HISS run on B19 MoRh (remark: without LO-TO splitting) finished: highest-frequency Γ mode without LO–TO splitting = 231 cm-1
DFT (r2SCAN) run on SnPbGe₄ [Imm2] (remark: without LO-TO splitting) finished: highest-frequency Γ mode without LO–TO splitting = 271 cm-1
DFT (PBEsol) run on MgTiCuZn [F4̄3m], at 5 GPa (remark: without LO-TO splitting) finished: highest-frequency Γ mode without LO–TO splitting = 312 cm-1
DFT (PBEsol) run on Ga₂Al₂P₃Sb [Amm2] (remark: without LO-TO splitting) finished: highest-frequency Γ mode without LO–TO splitting = 413 cm-1
hybrid DFT (HSE06) run on K2YBiS4 [P2/m], +0.75% uniaxial strain along [100] (remark: without LO-TO splitting) finished: highest-frequency Γ mode without LO–TO splitting = 267 cm-1
DFT (PBEsol) run on PtNi₅ [P4/mmm], on the lattice of CoNi5 (remark: without LO-TO splitting) finished: highest-frequency Γ mode without LO–TO splitting = 338 cm-1
DFT (r2SCAN) run on Al₅PAsSb₃ [Imm2], at 3 GPa (remark: without LO-TO splitting) finished: highest-frequency Γ mode without LO–TO splitting = 410 cm-1
HSE06+D3(BJ) run on N₂S₃O₂ [C2/c], at 6 GPa (remark: without LO-TO splitting) finished: highest-frequency Γ mode without LO–TO splitting = 1267 cm-1
PET-OMat-S (machine-learned potential) run on In₅P₄Sb [I4̄] (remark: without LO-TO splitting) finished: highest-frequency Γ mode without LO–TO splitting = 314 cm-1
DFT (PBEsol) run on Zr₆ZnP₂ [P6̄2m] (remark: without LO-TO splitting) finished: highest-frequency Γ mode without LO–TO splitting = 312 cm-1
DFT (r2SCAN) run on Cs2AgRhCl6 [P-3m1], +2% biaxial strain in the (10-10) plane (remark: without LO-TO splitting) finished: highest-frequency Γ mode without LO–TO splitting = 299 cm-1
AM05 run on BaCa₄Cd [P4/mmm], +3% biaxial strain in the (001) plane, other dimensions held (remark: without LO-TO splitting) finished: highest-frequency Γ mode without LO–TO splitting = 167 cm-1
DFT (r2SCAN) run on orthorhombic lanthanum tantalate, -3.6% biaxial strain in the (010) plane (remark: without LO-TO splitting) finished: highest-frequency Γ mode without LO–TO splitting = 850 cm-1; vs observed: unstrained LaTaO4 (P21/c): highest zone-centre phonon 832 cm⁻¹ (polycrystal, 97.5% dense, infrared reflectivity fit)
DFT (PBEsol) run on Pb₃Se₄ [Pbam] (remark: without LO-TO splitting) finished: highest-frequency Γ mode without LO–TO splitting = 153 cm-1
DFT (r2SCAN) run on nickel ditelluride (NiTe₂) [Pnnm] (remark: without LO-TO splitting) finished: highest-frequency Γ mode without LO–TO splitting = 191 cm-1
hybrid DFT (HSE06) run on ScAgCd₂ [Fm3̄m] (remark: without LO-TO splitting) finished: highest-frequency Γ mode without LO–TO splitting = 208 cm-1
hybrid DFT (HSE06) run on AuCuGa₂O₄ [P6̄m2], at 4 GPa (remark: without LO-TO splitting) finished: highest-frequency Γ mode without LO–TO splitting = 770 cm-1
PBE0 run on CsYRuH₆ [F4̄3m] (remark: without LO-TO splitting) finished: highest-frequency Γ mode without LO–TO splitting = 1747 cm-1
DFT (PBEsol) run on In₂GaSbAs₂ [I4̄m2] (remark: without LO-TO splitting) finished: highest-frequency Γ mode without LO–TO splitting = 228 cm-1
DFT (PBEsol) run on Al₂PSb [Pmc2₁], at 6 GPa (remark: without LO-TO splitting) finished: highest-frequency Γ mode without LO–TO splitting = 469 cm-1
MACE-MPA-0 (machine-learned potential) run on TiFe₂Cr [P4/mmm] (remark: without LO-TO splitting) finished: highest-frequency Γ mode without LO–TO splitting = 276 cm-1
Stillinger-Weber (force field) run on Cd₃ZnSe₄ [I4̄2m] (remark: without LO-TO splitting) finished: highest-frequency Γ mode without LO–TO splitting = 301 cm-1
DFT (PBEsol) run on aluminum antimonate (AlSbO₄) [I4̄] (remark: without LO-TO splitting) finished: highest-frequency Γ mode without LO–TO splitting = 888 cm-1
DFT (PBEsol) run on CaCu₂Sn₂ [C2/m], -1.5% uniaxial strain along [001], other dimensions held (remark: without LO-TO splitting) finished: highest-frequency Γ mode without LO–TO splitting = 231 cm-1
MACE-MPA-0 (machine-learned potential) run on barium hafnium sulfide (BaHfS₃) [R3̄c] (remark: without LO-TO splitting) finished: highest-frequency Γ mode without LO–TO splitting = 412 cm-1
PET-OMat-S (machine-learned potential) run on LiTaTe₂ [P6₃/mmc] (remark: without LO-TO splitting) finished: highest-frequency Γ mode without LO–TO splitting = 275 cm-1
N12 run on Ba₂IrZnN [P4/mmm] (remark: without LO-TO splitting) finished: highest-frequency Γ mode without LO–TO splitting = 855 cm-1
PET-OMAD-S (machine-learned potential) run on Zn₂GeSiN₄ [Pm] (remark: without LO-TO splitting) finished: highest-frequency Γ mode without LO–TO splitting = 964 cm-1
DFT (PBEsol) run on Sr₂MgP₂ [Cmc2₁] (remark: without LO-TO splitting) finished: highest-frequency Γ mode without LO–TO splitting = 327 cm-1
hybrid DFT (HSE06) run on NbNi₄ [I4/m] (remark: without LO-TO splitting) finished: highest-frequency Γ mode without LO–TO splitting = 240 cm-1
DFT (PBEsol) run on Y₂ZnGa [P4/mmm] (remark: without LO-TO splitting) finished: highest-frequency Γ mode without LO–TO splitting = 157 cm-1
DFT (PBEsol) run on cobalt distannide (CoSn₂) [I4/mcm], +3% uniaxial strain along [110], other dimensions held (remark: without LO-TO splitting) finished: highest-frequency Γ mode without LO–TO splitting = 218 cm-1